1. monoclinic ZnSiSbAs (space group No. 5), 3 + 3 superlattice: TASK calculated bandgap 1.19 eV
2. tetragonal Mg2GeSiN4 (space group No. 82): HSE06 calculated bandgap 4.80 eV
3. Ta5V5Cu2 (space group Pmmm), 1 + 1 superlattice: vdW-DF2 calculated bandgap 0.00 eV
4. rhombohedral ordered Mo0.5W0.5B2 (space group No. 166), 2 + 2 superlattice: r2SCAN calculated bandgap 0.00 eV
5. monoclinic intermetallic Ti2WAl2Ga (space group No. 12): HSE06 calculated bandgap 0.00 eV
6. cubic ReSSe (space group No. 216): r2SCAN calculated bandgap 0.59 eV [expt.: ReSSe (alloy, P-1): optical gap = 1.39 eV (exciton peak in optical absorption)]
7. B1 AgBr: LDA calculated bandgap 0.32 eV [expt.: band gap = 2.68 eV (0 K, indirect)]
8. orthorhombic intermetallic MnCu (space group No. 51), 2 + 2 superlattice: vdW-DF-C09 calculated bandgap 0.00 eV
9. trigonal ordered Cd0.5Hg0.5Te (space group No. 156), 3 + 3 superlattice: HSE06 calculated bandgap 0.52 eV
10. YbPt2As2 (space group Fmmm): r2SCAN calculated bandgap 0.00 eV
11. orthorhombic SrMg2AsP (space group No. 67), 2 + 2 superlattice: B1WC calculated bandgap 1.21 eV
12. hexagonal yttrium silver silicide YAgSi (space group No. 194): HSE06 calculated bandgap 0.00 eV
13. orthorhombic nickel germanide NiGe2 (space group No. 58): HSE06 calculated bandgap 0.00 eV
14. tetragonal Ti2TaMoGeSi (space group No. 99), 1 + 1 superlattice: PBEsol calculated bandgap 0.00 eV
15. nickel gallium telluride Ni3GaTe2, two-dimensional structure: HISS calculated bandgap 0.00 eV
16. tetragonal cadmium nickel tin nitride CdNiSn2N4 (space group No. 82), 1 + 1 superlattice: PBEsol calculated bandgap 0.00 eV
17. AgNi (space group Cmmm): PBEsol+SOC calculated bandgap 0.00 eV
18. monoclinic Ba2SrMgSe2S2 (space group No. 10), 2 + 2 superlattice: r2SCAN calculated bandgap 2.24 eV
19. HfZrNi2Si2Ge2 (space group Pm), 2 + 2 superlattice: HSE12 calculated bandgap 0.00 eV
20. monoclinic Ta2Te2Se3S3 (space group No. 6), 1 + 1 superlattice: LDA calculated bandgap 0.00 eV
21. zircon-type ScPO4 (space group No. 141): M11 calculated bandgap 12.56 eV [expt.: band gap = 7.2 eV]
22. monoclinic Ba2Ca4SeTe5 (space group No. 12): HSE06 calculated bandgap 2.28 eV
23. tetragonal CaNiPdGeSi (space group No. 129), 1 + 1 superlattice: HISS calculated bandgap 0.00 eV
24. Ir4In3Pb3 (space group P2/m), 1 + 1 superlattice: HSE06 calculated bandgap 0.00 eV